Simulation summary

With DFT (r2SCAN), we obtain for the (111) surface plane of Heusler SnZrCo2 in Fm-3m, No. 225 (outermost layer a half-occupied layer of Zr, subsurface Co) a workfunction of 3.02 eV.

Experiment gives TaS2 (P-3m1) a work function of 5.2 eV. Calculations on the (0001) surface plane of 4Hb-TaS2 (outermost layer S, subsurface Ta and S) with r²SCAN+rVV10 yield a workfunction of 6.01 eV.

Calculations on the (101) surface of Ba2SrSnO in Imma (ending in Sr over Ba2O2) with r²SCAN+rVV10 yield a workfunction of 2.75 eV.

Calculations on the (100) surface of Sc3IrAg2 in Cmmm (ending in Sc3IrAg2 over Sc3IrAg2) with DFT (r2SCAN) yield a workfunction of 3.58 eV.

With DFT (r2SCAN), we obtain for the (100) surface plane of B2 RhMg (outermost layer Mg, subsurface Rh) a workfunction of 3.08 eV.

With DFT (r2SCAN), we obtain for the (001) surface plane of intermetallic BaMgIn11 in C2/m, No. 12 (outermost layer BaIn2, subsurface 2 In) a workfunction of 3.03 eV.

Calculations on the (001) surface of Au2InSn in Pmmn (ending in In over 2 Au) with DFT (r2SCAN) yield a workfunction of 4.14 eV.

Calculations on the (100) surface plane of cubic antiperovskite SnCa3O (outermost layer a half-occupied layer of Ca2O, subsurface CaSn) with DFT (r2SCAN) (remark: The ionisation energy lies outside the usual range, so it may be wrong) yield a workfunction of 1.78 eV.